First-principles data

trigonal InGa2Al3N6 [P3m1], +2.25% shear strain between [1-100] and [0001] | PBEsol | mean NN distance 1.925 Å | shortest Ga nearest-neighbour distance 1.927 Å | longest Ga–X distance (X = first-shell neighbor) 1.961 Å
Sr [Im-3m] | PET-OMAD-S (machine-learned potential) | volume per atom 51.1 A^3/atom; vs measured: Sr (Fm-3m): volume 56.32 Å³/atom (diffraction)
hexagonal molybdenum diboride [P6_3/mmc], at 8 GPa | TPSS | density of states N(E) averaged over approximately EF ± 0.4 eV 0.274 states/eV per atom
IrCo2 [P-3m1], +0.8% biaxial strain in the (0001) plane | PBEsol | magnetic moment 1.06 μ_B/atom